Calculated properties

When the (001) surface of Sn$_2$ZnO$_5$ in #63 (15.6 Å thick) is calculated with PBE+D3, the computed E$_{gap}$ is 0.62 eV.
We ran GGA-PBEsol on a (001)-oriented film of Ag$_2$Li (~14 Å slab cut parallel to {0001} of the hexagonal parent structure, with Au occupying the outermost Ag sites) and found that its computed E$_{gap}$ is 0.00 eV.
We ran GGA-PBE on SnSe2 in P6222 and found that its computed E$_{gap}$ is 0.18 eV. Experiment gives SnSe2 (P-3m1) a band gap of 1.05 eV (approximate value).
When the (010) surface of Al2GeSiO7 in Cm (11.8 Å film) is calculated with PBE0@PBE, the computed E$_{gap}$ is 5.59 eV.
When the (010) surface of W3GeSi5 in Fmm2 (13.8 Å film) is calculated with DFT-LDA, the computed E$_{gap}$ is 0.00 eV.
When the (10$\bar{1}$0) surface of wurtzite MgTe in #186 (11.9 Å thick) is calculated with GGA-PBE, the computed E$_{gap}$ is 2.48 eV. In experiments on bulk MgTe (β, wurtzite, P63mc), the band gap is 3.49 eV (direct).
We ran SCAN on the (11$\bar{2}$0) surface of GaLiGe in #186 (6.3 Å thick) and found that its computed E$_{gap}$ is 0.00 eV.
We ran optB86b-vdW on a 2D form of TiS$_2$ in #164 (2 layers thick) and found that its computed E$_{gap}$ is 0.00 eV. When TiS2 (P-3m1) is measured, the band gap is 1.0 eV (film, 1 layer, ARPES).
When otavite (CdCO$_3$) in #167 is calculated with HSE06@PBE, the computed E$_{gap}$ is 4.66 eV.
When Cd₃SSeTe (11-20) in P3m1, No. 156 (8.7 Å slab) is calculated with HSE, the computed E$_{gap}$ is 2.28 eV.
When the (0001) surface of hcp Pb in #194 (14.6 Å thick) is calculated with PW91, the computed E$_{gap}$ is 0.00 eV. When bulk Pb (phase not stated) is measured, the band gap is 0 eV (a metal, no gap).
We ran GGA-PBE on the (100) surface of Co$_2$FeWP$_2$ in #31 (3.6 Å thick) and found that its computed E$_{gap}$ is 0.00 eV.
When the (11$\bar{2}$0) surface of ordered Ga$_{0.4}$In$_{0.6}$As in #160 (4.2 Å thick) is calculated with HSE06+D4, the computed E$_{gap}$ is 2.20 eV.
We ran GGA-PBE on the (111) surface of L12 Ni$_3$Fe (6.0 Å thick) and found that its computed E$_{gap}$ is 0.00 eV.
When a 2D form of 3R-WS$_2$ (3 layers thick) is calculated with HSE06@PBE, the computed E$_{gap}$ is 1.63 eV. When WS2 (R3m) is measured, the optical gap is 1.95 eV (film, 1 layer, 295 K, micro-photoluminescence peak).
When a 2D form of Ga$_6$SeS$_5$ in #8 (1-layer slab) is calculated with PBE0@PBE, the computed E$_{gap}$ is 3.91 eV.
We ran PBEsol+D3(BJ) on the (100) surface of Cu$_3$Li in #139 (5.5 Å thick) and found that its computed E$_{gap}$ is 0.00 eV.
We ran PBE+D3(BJ) on ZnMg$_5$O$_6$ in #115 and found that its computed E$_{gap}$ is 2.45 eV.
We ran r2SCAN+D4 on a sheet of beta-GaSe in P63/mmc (3 layers) and found that its computed E$_{gap}$ is 1.74 eV. In the lab, GaSe (P63/mmc) shows a band gap of 3.5 eV (film, doped, 1 layer, 77 K, scanning tunnelling spectroscopy).
We ran r²SCAN on the (110) surface of ThSi2-type BaGe$_2$ (8.4 Å thick) and found that its computed E$_{gap}$ is 0.00 eV. Experimentally, bulk BaGe2 (orthorhombic, Pnma) has a band gap of 1.0 eV.
When the (001) surface of Pt2Mo-type Ni$_2$Mo (11.4 Å thick) is calculated with GGA-PBEsol, the computed E$_{gap}$ is 0.00 eV.
When ZnBaAsF in #129 is calculated with HSE, the computed E$_{gap}$ is 1.07 eV.
When rock-salt MgS in #225 is calculated with r2SCAN+D3(BJ)-ATM, the computed E$_{gap}$ is 3.49 eV.
We ran r²SCAN on HfTiCSi in Pmn21 and found that its computed E$_{gap}$ is 0.00 eV.